Calculated properties

Task: estimate the optB88-vdW result for WTi2 [I4/mmm] (-1.5% biaxial strain in the (001) plane).
Answer: calculated band gap Eg 0.00 eV

Q: What does LAK give for 1T-MoSe₂?
A: The calculated band gap Eg is 0.00 eV.
When MoSe2 (2H, P63/mmc) is measured, the band gap is 1.1 eV (indirect).

Q: What does HSE06@PBE give for a 2D sheet of ordered W₀.₅Mo₀.₅S₂?
A: The calculated band gap Eg is 2.28 eV.

Task: estimate the r²SCAN result for InAgTi₂O₆ [I4̄2m].
Answer: calculated band gap Eg 1.48 eV

Task: estimate the PBE+D3(BJ) result for Bi₂Sb₂P₃I₃ [Cm] (+1% biaxial strain parallel to (001)).
Answer: calculated band gap Eg 0.00 eV

Task: estimate the GGA-PBE result for KNbH₃ [Pm3̄m] (+1% biaxial strain parallel to (111)).
Answer: calculated band gap Eg 0.00 eV

Task: estimate the LDA result for BaSrZr₂O₆ [P4/mmm].
Answer: calculated band gap Eg 3.18 eV

Task: estimate the HSE06@PBE result for Al₄Te₂SeS [P3m1].
Answer: calculated band gap Eg 1.57 eV

Task: estimate the RPBE result for TlPbClI₂ [P4/mmm] (under 4.5 GPa pressure).
Answer: calculated band gap Eg 0.95 eV

Q: What does PBEsol+SOC give for wurtzite AlP [P63mc]?
A: The calculated band gap Eg is 1.80 eV.
As measured, AlP (cubic, F-43m) has a band gap of 2.42 eV.

Task: estimate the HSE06@PBE result for a 2D sheet of TaNbSe₂S₂I₄ (+0.75% in-plane uniaxial strain perpendicular to the shortest lattice vector).
Answer: calculated band gap Eg 2.16 eV

Task: estimate the SCAN result for Y₂AlVO₇ [Cm] (with the lattice vectors of Y₂GaVO₇).
Answer: calculated band gap Eg 3.13 eV

Q: What does r²SCAN+D3(BJ) give for ordered WSe₁.₅S₀.₅ [Cm]?
A: The calculated band gap Eg is 1.13 eV.

Q: What does HSE06@PBE give for SrCaHf₂O₆ [P4/mmm]?
A: The calculated band gap Eg is 5.52 eV.

Q: What does revPBE give for MoBiBr [P6̄m2]?
A: The calculated band gap Eg is 0.00 eV.

Task: estimate the GGA-PBEsol result for ordered SnS₀.₈Te₀.₂ [I4/m].
Answer: calculated band gap Eg 0.00 eV

Q: What does rSCAN give for ScAlN2 [P4/mmm] (-2% biaxial strain in the (001) plane)?
A: The calculated band gap Eg is 1.10 eV.

Q: What does HSE06@PBE give for alpha-AlF₃ ((0001) plane strained biaxially by +3%, remaining dimensions unchanged)?
A: The calculated band gap Eg is 9.86 eV.
Measurements on unstrained AlF3 (R-3c) find a band gap of 11.0 eV (approximate value).

Task: estimate the HSE06+D3(BJ) result for Mg₃SeTe₂ [Imm2] (uniaxial strain ε = -1.5% along [100]).
Answer: calculated band gap Eg 2.93 eV

Q: What does LDA give for Ag₄CuAl₅ [P6̄m2] ([112̄0]–[0001] shear strain: +2.25%)?
A: The calculated band gap Eg is 0.00 eV.

Q: What does HSE06@PBE give for CaGa₂P₂ [P6₃/mmc] (under 2 GPa pressure)?
A: The calculated band gap Eg is 0.80 eV.

Q: What does SCAN give for a 2D sheet of BiGe₂SbS₅?
A: The calculated band gap Eg is 0.82 eV.

Task: estimate the GGA-PBE result for SrSc₂SnO₆ [R32].
Answer: calculated band gap Eg 1.52 eV

Q: What does HSE06@PBE give for ordered MgBr₁.₅I₀.₅ [P3m1] (uniaxial strain ε = -1.5% along [112̄0])?
A: The calculated band gap Eg is 3.89 eV.

Task: estimate the GGA-PBEsol result for In2GeSiO7 [Cm] (+1.6% biaxial strain in the (001) plane).
Answer: calculated band gap Eg 2.30 eV

Task: estimate the LDA result for ZrTiO4 [Cmmm] (+0.8% biaxial strain in the (100) plane).
Answer: calculated band gap Eg 2.07 eV
As measured, unstrained ZrTiO4 (alloy, Pbcn) has a band gap of 3.65 eV (diffuse reflectance at room temperature).

Task: estimate the r²SCAN result for ordered Mg₀.₅Zn₀.₅O [Pmm2] (ordered, space group P4̄m2).
Answer: calculated band gap Eg 2.51 eV
In the lab, Mg0.5Zn0.5O (alloy) shows a band gap of 4.5 eV (film).

Task: estimate the PBE+D3(BJ) result for TaVS₂Se₂ [P3m1] (with the lattice vectors of TaMoS₂Se₂).
Answer: calculated band gap Eg 0.00 eV

Q: What does GFN1-xTB (tight binding) give for ordered Ge₀.₅Si₂.₅C [Pmm2] ((001) plane strained biaxially by +1%, remaining dimensions unchanged)?
A: The calculated band gap Eg is 0.41 eV.

Task: estimate the GGA-PBEsol result for Nb₂CN [P3m1] ((0001) plane strained biaxially by +3%, remaining dimensions unchanged).
Answer: calculated band gap Eg 0.00 eV

Q: What does HSE06@PBE give for InGa₃Al₂N₆ [Cm] (uniaxial strain ε = -1% along [010])?
A: The calculated band gap Eg is 3.02 eV.

Q: What does r²SCAN+rVV10 give for GaN [P6₃/mmc]?
A: The calculated band gap Eg is 1.52 eV.
As measured, GaN (P63mc) has a band gap of 3.44 eV (direct).